Calculated properties

Ag4SnSb (space group P4mm) was studied in PBEsol, where its volume equals 20.0 A^3/atom.
As₄In₅N (space group R3m) was studied in PET-OMAD-S (machine-learned potential), where its volume equals 25.5 A^3/atom.
Within PET-OMat-S (machine-learned potential), Co2NiGa (space group F-43m) is found to have a volume of 11.5 A^3/atom.
Within AM05, Y2Ir3Zn (space group R-3m) is found to have a volume of 17.3 A^3/atom.
Within PET-OMAD-S+D3(BJ) (machine-learned potential), iodine trichloride (space group P1̄) (at 2 gigapascals) is found to have a volume of 24.8 A^3/atom. In experiments on ICl3 (P-1) at ambient pressure, the volume is 30.47 Å³/atom (diffraction).
YAg2In (space group Fm-3m) was studied in r2SCAN, where its volume equals 21.0 A^3/atom. Measurements on it find a volume of 20.66 Å³/atom (diffraction).
CN₂V₃ (space group Immm) was studied in PET-OMat-S (machine-learned potential), where its volume equals 8.9 A^3/atom.
Ba₂Ga₄InMgZn₂ (space group C222) was studied in OFR2, where its volume equals 22.9 A^3/atom.
Within MS1, Cu₂In (space group P4/nmm) is found to have a volume of 15.1 A^3/atom.
Within HSE03, Ti2VCu (space group P42/mmc) is found to have a volume of 14.4 A^3/atom.
F₆SnSr (space group R3̄) was studied in SevenNet-l3i5 (machine-learned potential), where its volume equals 20.2 A^3/atom.
Within r2SCAN, PSi₂Ti₃Zr₃ (space group P6̄2m) is found to have a volume of 17.2 A^3/atom.